Simulation summary

DFT (LDA) run on RbLi2BrCl2 [Immm], +1.6% axial strain in the [010] direction finished: electron effective mass = 0.38 electron masses
DD-RSH-CAM run on PtSe2 [P21/c] finished: calculated band gap = 1.8 eV; vs measured: PtSe2 (1T, P-3m1): band gap 0.62 eV (film, bilayer, scanning tunneling spectroscopy)
PET-OMat-S (machine-learned potential) run on ScTiRu [Pmmm] finished: volume = 17 Å³ per atom
BLYP run on Fe5Si [P-62m], +1% biaxial strain in the (0001) plane (remark: doubtful) finished: volume = 12 Å³ per atom
hybrid DFT (HSE06) run on Al8P5As3 [Amm2], Amm2 ordering, 54% unlike pairs finished: density = 2.889 g/cm³, mean distance to the nearest neighbour = 2.391 Å, lattice constant a = 3.927 Å, lattice constant b = 7.855 Å, lattice constant c = 22.19 Å
DFT (r2SCAN) run on TiV6Mn2 [C2/m] finished: bulk modulus = 204 GPa
PBE0 run on PbMg5S4Se2 [P3m1] finished: calculated smallest direct gap = 3.107 eV
rVV10 run on C14H10 [P2_1] (remark: without LO-TO splitting) finished: highest zone-center phonon = 3129 cm⁻¹; vs measured: highest zone-centre phonon 3088 cm⁻¹ (295 K, Raman scattering)
HSE03+SOC run on Ir2Rh4Al3Sn3 [Pmmm] finished: calculated band gap = 0.0 eV
DFT (r2SCAN) run on Pb3Cd2Se5 [R-3m] finished: volume = 27 Å³ per atom
PET-OMat-S (machine-learned potential) run on TaMn2Ga [P4/mmm], biaxially strained by +2.4% in the (001) plane finished: volume = 14 Å³ per atom
vdW-DF2 run on lutecium (Lu) [P6_3/mmc], -0.75% axial strain in the [11-20] direction finished: density of states within about 0.2 eV of the Fermi level = 1.797 states/eV per atom, mean Fermi velocity = 2.804 10⁵ m/s, energy relative to the unstrained cell = 0.458 meV/atom, uniaxial stress, positive in tension = -0.571 GPa
optB88-vdW run on Y5ScNi2Zn4 [C2/m], biaxially strained by +1% in the (001) plane finished: density of states within about 0.4 eV of the Fermi level = 0.739 states/eV per atom
mTASK run on Li2CuPS4 [I-42m] finished: calculated band gap = 2.6 eV
r²SCAN+D3(BJ) run on strontium indium oxide (SrIn2O4) [I4/mmm] finished: hole mass (harmonic mean over directions) = 1.649 m_e, shear modulus (Hill average) = 56.96 GPa, Young's modulus (Hill average) = 149.5 GPa, elastic constant C11 = 226.4 GPa, elastic constant C12 = 46.71 GPa
DFT (r2SCAN) run on Ir5Pd [Pm], under an applied pressure of 4 GPa finished: density of states within about 0.2 eV of the Fermi level = 1.252 states/eV per atom
PBEsol+D3(BJ) run on CaPS3 [R-3], +4.5% axial strain in the [1-100] direction finished: calculated band gap = 2.6 eV
DFT (LDA) run on KNp2Te6 [Immm], biaxially strained by +3% in the (001) plane (remark: doubtful: the k-mesh, or the interpolation on it, may be too coarse) finished: magnetic moment = 0.7 μB per atom
HSE06+D3(BJ) run on PtNb2Te6 [C2/m] (remark: doubtful: it includes the strain energy of another functional's geometry) finished: formation energy = -0.5 eV per atom
r²SCAN+D3(BJ) run on C4H5N3Se5 [P-1] (remark: doubtful) finished: electron effective mass = 1.75 electron masses
rev-vdW-DF2 run on beta-indium(II) selenide, +2% biaxial (0001) strain at constant perpendicular cell length finished: lowest optical phonon at the zone centre (negative if imaginary) = 18.72 cm⁻¹
PET-MAD-S 1.6 (machine-learned potential) run on La2Au2Cu [C2/m] finished: formation energy = -0.7 eV per atom
PET-OMat-S (machine-learned potential) run on MgCuNiIn [F-43m] finished: volume = 15 Å³ per atom
DFT (r2SCAN) run on Pt5Al [Cmmm] finished: volume = 15 Å³ per atom